| crystal | symmetry | system | observed | theory | calculated E_g [eV] |
|---|---|---|---|---|---|
| monoclinic BaCoS2O8 | C2/m | - | - | DFT-r2SCAN | 1.73 |
| monoclinic MgZn2STeSe | C2 | - | - | DFT-PBEsol | 1.37 |
| hexagonal perovskite Ba5Ta4O15 | - | +3% biaxial strain in the (0001) plane | unstrained Ba5Ta4O15 (P-3m1): band gap 3.98 eV (powder, UV-vis diffuse reflectance) | SOGGA11 | 3.22 |
| rhombohedral BaMg2P2O8 | R-3 | - | - | DFT-HSE06 | 7.47 |
| monoclinic In2CuGa3O6 | C2/m | -3% biaxial strain in the (001) plane | - | r²SCAN+SOC | 0.00 |
| tetragonal CeFeGe3 | I4mm | - | band gap 0 eV (BaNiSn3 type, a metal, no gap) | DFT-PBEsol | 0.00 |
| monoclinic NaRbBi2Se4 | C2 | - | - | DFT-HSE06 | 1.84 |
| Ca2Ta2O7 | C2/m | - | - | HLE16 | 4.45 |
| trigonal SnS | P3m1 | +0.75% biaxial strain in the (0001) plane | unstrained SnS (Pnma): band gap 1.01 eV (powder, diffuse reflectance spectroscopy) | mBEEF | 0.51 |
| rhombohedral LiFe2IO6 | R3 | - | - | DFT-PBEsol | 0.74 |
| rhombohedral ordered Ga0.5Al0.5N | R3m | +1% biaxial strain in the (10-10) plane | - | DFT-r2SCAN | 2.89 |
| 2H-NbSe2 | - | +3% shear strain between [1-100] and [0001] | unstrained NbSe2 (P63/mmc): band gap 0 eV (a metal, no gap) | SCAN+rVV10 | 0.00 |
| delafossite PtCoO2 | - | +3% biaxial strain in the (10-10) plane, other dimensions held | unstrained PtCoO2 (delafossite 3R, R-3m): band gap 0 eV (metallic, no gap) | DFT-r2SCAN | 0.00 |
| cubic ordered GaP0.75Sb0.25 | P-43m | - | - | PBEsol+D3(BJ) | 0.43 |
| SrGaPO | P3m1 | - | - | B1WC | 2.67 |
| trigonal PtSnO | P3m1 | - | - | DFT-HSE06 | 0.00 |
| trigonal ordered Mg0.125Zn0.875S | P3m1 | - | - | DFT-PBEsol | 2.24 |
| monoclinic NiP2O6 | C2/m | on the lattice of NiV2O6 | - | LC-ωPBE | 8.25 |
| trigonal AgLi2LaP2 | P-3m1 | - | - | evGW0@r²SCAN | 0.68 |
| monoclinic ScAs3Se4Te2 | Cm | - | - | HSEsol+SOC | 0.76 |
| monoclinic Na2CuAg3Cl6 | C2 | -3.6% biaxial strain in the (100) plane | - | DFT-HSE06 | 2.70 |
| Ga3Al2N4P | Cm | -1% biaxial strain in the (010) plane | - | DFT-HSE06 | 1.49 |
| monoclinic In4TeSe2S | Cm | - | - | HSE06+D3(BJ) | 1.12 |
| tetragonal K2InH5 | P4/mmm | - | - | DFT-HSE06 | 2.16 |
| TiPd2 | I4/mmm | -2% uniaxial strain along [001] | - | DFT-HSE06 | 0.00 |
| GaAl2N3 | I4/mmm | -0.8% biaxial strain in the (001) plane | GaAl2N3 (alloy, P63mc): band gap 4.87 eV (film, optical transmittance and reflectance) | DFT-PBEsol | 2.59 |
| Cu2MgSnS4 | I-4 | - | Cu2MgSnS4 (I-4): band gap 1.55 eV (film, optical absorption) | DFT-HSE06 | 1.51 |
| tetragonal Nb3RuMo4 | P4/mmm | - | - | DFT-PBEsol | 0.00 |
| orthorhombic NbRuIrMo | Pmmm | - | - | LAK | 0.00 |
| rhombohedral Ba2SrH3O3Br3 | R3 | +1% uniaxial strain along [11-20] | - | DD-r²SCANH | 7.12 |
| I8BrCl3 | P1 | -0.75% biaxial strain in the (100) plane | - | DD-r²SCANH | 2.64 |
| orthorhombic RbHO | Cmc2_1 | - | - | SOGGA11-X | 7.11 |